Computed values

[DFT-PBEsol] 4H-SiC, biaxially strained by +4.5% in the (0001) plane: calculated band gap = 1.71 eV [measured: unstrained SiC (4H, P63mc): band gap = 3.26 eV (300 K)]
[r²SCAN+rVV10] TaSi3C2Ge2 (Cmm2), at 5 GPa: density of states within about 0.2 eV of the Fermi level = 0.294 states/eV per atom
[EAM (force field)] intermetallic MoWNi (P3m1): bulk modulus = 124 GPa
[DFT-PBEsol] InGaAl2N4 (indium gallium aluminum nitride) (P-42m), biaxially strained by +1% in the (001) plane: strain normal to the (001) plane = -1.199 %
[SevenNet-0 (machine-learned potential)] lithium niobate-type MgTiO3: shear modulus (Hill average) = 64.36 GPa, Young's modulus (Hill average) = 169.1 GPa, elastic constant C11 = 270.8 GPa, elastic constant C12 = 119.2 GPa, elastic constant C13 = 88.94 GPa, elastic constant C33 = 234.8 GPa
[DFT (LDA)] HfZr3O8 (Pmm2): calculated smallest direct gap = 4.104 eV
[SevenNet-0 (machine-learned potential)] La2Y3LuO9 (lanthanum yttrium lutetium oxide) (Cm), biaxially strained by -3% in the (100) plane: volume = 14.5 Å³ per atom
[PBEsol+U] Cu2GaAlO4 (copper gallium aluminum oxide) (P-3m1) (remark: doubtful): hole mass (harmonic mean over directions) = 2.946 m_e
[PBE+SOC] Au: density of states within about 0.2 eV of the Fermi level = 0.308 states/eV per atom, mean Fermi velocity = 12.70 10⁵ m/s
[DFT-r2SCAN] ZrN (zirconium nitride) (P63/mmc): elastic constant C33 = 546.2 GPa, elastic constant C44 = 111.2 GPa, Poisson's ratio (Hill average) = 0.255, longitudinal speed of sound in a polycrystal = 7.984 km/s, transverse speed of sound in a polycrystal = 4.579 km/s, elastic Debye temperature = 660.1 K [measured: ZrN (B1, Fm-3m): Debye temperature = 515 K (calorimetric, computed per mole of metal atoms only, low-temperature specific heat); ZrN (Fm-3m): Poisson's ratio = 0.26]
[TPSS] GeSiO4 (Imm2): mean electron mass = 0.63 electron masses
[DFT-PBEsol] TaMo5N6 (tantalum molybdenum nitride) (C2/m), -2.4% [010] uniaxial strain: volume = 9.8 Å³ per atom
[DFT-PBEsol] R-phase BiFeO3, +1% [0001] uniaxial strain: mean transverse strain = -0.164 %
[MACE-MPA-0 (machine-learned potential)] intermetallic TiNbRu2 (P4/mmm): bulk modulus = 221 GPa
[GLLB-SC] Sc2Ge2Te5 (P-3m1), at p = 2 GPa: hole mass (harmonic mean over directions) = 0.293 m_e
[GFN1-xTB (tight binding)] wurtzite GaP (P63mc): elastic constant C44 = 31.02 GPa, Poisson's ratio (Hill average) = 0.266, Vickers hardness (empirical estimate) = 5.786 GPa, longitudinal speed of sound in a polycrystal = 5.692 km/s, transverse speed of sound in a polycrystal = 3.215 km/s, elastic Debye temperature = 376.8 K [measured: GaP (F-43m): Poisson's ratio = 0.31 (single crystal), Knoop hardness = 8.34 GPa, longitudinal speed of sound = 6.32 km/s (298 K), transverse speed of sound = 3.75 km/s; GaP (zincblende, F-43m): Debye temperature = 450 K]